Simulation summary

PBE+D3(BJ) run on TaWSe4 (P-6m2) finished: near-Fermi-level density of states (DOS, window half-width ≈ 0.2 eV) = 0.431 states/eV per atom, Drude ħω_p (rms average over x, y and z) = 2.020 eV, in-plane Drude plasma frequency = 2.402 eV, bare c-axis plasma frequency ωp,c = 0.838 eV, (ρλ)_avg over directions = 32.09 10⁻¹⁶ Ω m², ρλ figure of merit for basal-plane transport = 22.43 10⁻¹⁶ Ω m²
r²SCAN run on hexagonal Fe6TiSi6 (P6/mmm) (remark: doubtful: it includes the strain energy of another functional's geometry) finished: formation energy = -0.33 eV per atom
PBEsol run on CdHgSTe (R3m) (remark: doubtful: it includes the strain energy of another functional's geometry) finished: formation energy = -0.27 eV per atom
SCAN run on tetragonal SnCdSSe (P4/mmm), at 4 GPa finished: calculated bandgap = 0.00 eV
HSE06@PBE run on trigonal Ga3InSe3S (P3m1), +0.8% equibiaxial strain in (0001) finished: calculated direct band gap = 1.217 eV
PBEsol run on NiSi (Pmmn), at 8 GPa (remark: without LO-TO splitting) finished: maximum zone-center phonon frequency (no LO-TO splitting) = 448 cm-1; vs measured: NiSi (Pnma): highest zone-centre phonon 398 cm⁻¹ (film, Raman scattering at room temperature)
PET-OMat-S+D3(BJ) (machine-learned potential) run on trigonal Al4TeSe2S (P3) finished: cell volume per atom = 25.2 Å^3/atom
PBEsol run on orthorhombic BiCuF4 (Cmmm) finished: cell volume per atom = 15.2 Å^3/atom
SevenNet-0+D3(BJ) (machine-learned potential) run on rhombohedral MoSeTe (R3m) finished: arithmetic mean of the Voigt and Reuss shear moduli = 19.00 GPa, VRH-averaged elastic modulus E = 50.92 GPa, C11 = 115.7 GPa, C12 = 67.77 GPa, C13 = 20.46 GPa, C33 = 67.01 GPa
PBEsol run on rhombohedral strontium hafnate (R3m) (remark: without LO-TO splitting) finished: maximum zone-center phonon frequency (no LO-TO splitting) = 597 cm-1
AM05 run on ScInN2 (R-3m), +1.5% biaxial strain in the (0001) plane, other dimensions held finished: strain energy Es = 7.675 meV per atom, average in-plane stress (tensile positive) = 6.683 GPa
PET-OMat-S (machine-learned potential) run on tetragonal ThSbTe (P4/nmm) finished: formation energy = -1.05 eV per atom